At the DFT (PBEsol) level, orthorhombic TaNbCN [#38] (started as Amm2) shows a formation energy of -0.9 eV/atom.

According to DFT (PBEsol), beta-silicon nitride [#176] (+1% biaxial strain in the (10-10) plane, other dimensions held) has a hole conductivity effective mass (directional harmonic mean) of 0.999 m0 and an average of the two in-plane principal stresses (tension taken as positive) of 5.598 GPa.

According to r2SCAN meta-GGA, cubic Hf3CrN4 [#221] has a volume of 11 A^3/atom.

According to RPBE, gamma-MoC [P-6m2] (at 3 GPa) has a lowest Γ-point phonon frequency excluding acoustic modes (imaginary reported as negative) of 525.9 cm^-1.

As measured, unstrained ZnGeAs2 (chalcopyrite, I-42d) has a band gap of 1.15 eV (300 K). At the DFT (PBE) level, chalcopyrite zinc germanium arsenide (-2% uniaxial strain along [001]) shows a computed band-gap energy of 0.0 eV.

At the DFT (PBEsol) level, trigonal PtCu2 [#164] shows a volume of 13 A^3/atom.

According to DFT (PBE), orthorhombic ordered Sn0.5Ge0.5O2 [#65] has a computed band-gap energy of 0.7 eV.

At the DFT (PBEsol) level, tetragonal ordered Cs0.5Na0.5PbBr3 [#123] shows a volume of 40 A^3/atom.

At the PET-OMat-S (machine-learned potential) level, monoclinic ordered In1.5Ga1.5N2As [#8] (remark: without LO-TO splitting) shows a highest Γ-point phonon frequency of 561 cm^-1.

At the MACE-MPA-0 (machine-learned potential) level, rhombohedral GaAlSe3 [#161] (remark: without LO-TO splitting) shows a highest Γ-point phonon frequency of 267 cm^-1.

According to MACE-MPA-0 (machine-learned potential), trigonal MgCu2SiO4 [#164] has a stiffness matrix element C44 of 38.01 GPa.

At the DFT (PBEsol) level, a sheet of Bi2Te2S (+1% biaxial strain in its plane) shows a computed smallest direct gap of 1.182 eV.

Measurements on NaCl (Fm-3m) at ambient pressure find a band gap of 8.9 eV. According to rSCAN, NaCl (sodium chloride) (at 3 GPa) has a computed band-gap energy of 6.3 eV.

According to r2SCAN meta-GGA, CsNiCl3-type cesium cadmium bromide (remark: doubtful) has a hole conductivity effective mass (directional harmonic mean) of 0.967 m0.

According to DFT (PBE), tetragonal ordered Hf0.5Ti0.5SiO4 [#119] (on the lattice of HfZrSi2O8) has a mean nearest-neighbor separation of 1.735 Å and a mean distance d_avg of the 8 nearest atoms from the Ti site of 2.180 Å.

At the GLLB-SC level, monoclinic Zr3Ge3N8 [#5] (-1% biaxial strain in the (100) plane) shows a computed smallest direct gap of 3.413 eV.

At the HSE06@PBE level, trigonal ordered ZnS0.75Se0.25 [#156] (+1.5% biaxial strain in the (0001) plane, other dimensions held) shows a computed band-gap energy of 2.6 eV.

According to DFT (PBE), tetragonal Ba2SnTiO6 [#123] has a unit-cell parameter a of 5.803 Å, a lattice parameter c of 4.126 Å, a calculated density of 6.421 g cm⁻³, a mean nearest-neighbor separation of 2.197 Å, a shortest center-to-vertex distance in the Ti coordination polyhedron of 1.995 Å and a distance from Ti to its farthest first-shell neighbor of 2.063 Å.

At the PET-OMat-S (machine-learned potential) level, cubic CsRbHfI6 [#216] shows a modulus of rigidity (Hill average) of 4.29 GPa, an isotropic Young's modulus in the Voigt–Reuss–Hill (VRH) scheme of 10.76 GPa, a stiffness matrix element C11 of 11.33 GPa, a stiffness matrix element C12 of 5.25 GPa and a stiffness matrix element C44 of 5.41 GPa.

At the MACE-MPA-0 (machine-learned potential) level, rhombohedral InAlO3 [#160] shows a formation energy of -2.4 eV/atom.

At the PET-OMat-S (machine-learned potential) level, NbWS2Se2 [P-6m2] (remark: doubtful: it includes the strain energy of another functional's geometry) shows a formation energy of -0.8 eV/atom.

According to DFT (PBE), tetragonal CaYGaO4 [#107] has a formation energy of -2.7 eV/atom.

As measured, Zr (Im-3m) has a volume of 23.72 Å³/atom (diffraction). According to r2SCAN meta-GGA, cubic Zr (zirconium) [#225] has a volume of 23 A^3/atom.

At the HSE06@PBE level, NaLaHf2O6 [Pmm2] shows a computed smallest direct gap of 5.801 eV.